First-principles data

TlAsS2 (space group #1) (treated as non-magnetic) was studied in r2SCAN+rVV10, where its atomic volume equals 26.0 A^3/atom. Measurements on TlAsS2 (P21/c) find a volume of 25.73 Å³/atom (diffraction). L12 TiNi3 (space group #221) was studied in BEEF-vdW, where its atomic volume equals 11.9 A^3/atom. Measurements on TiNi3 (P63/mmc) find a volume of 11.67 Å³/atom (diffraction). Within PBE, LaNi2B2 (space group #139) is found to have an atomic volume of 13.6 A^3/atom. Within r2SCAN+rVV10, Pd2I5Br (space group #43) is found to have an atomic volume of 30.5 A^3/atom. LiMo2O4 (space group #160) was studied in r2SCAN, where its atomic volume equals 10.6 A^3/atom. Within PBE, Lu3Rh2In4 (space group #174) is found to have an atomic volume of 22.0 A^3/atom. Gd2Ir7 (space group #166) was studied in r2SCAN, where its atomic volume equals 17.6 A^3/atom. Li2CoFe3O6 (space group #5) was studied in r2SCAN+U, where its atomic volume equals 9.4 A^3/atom.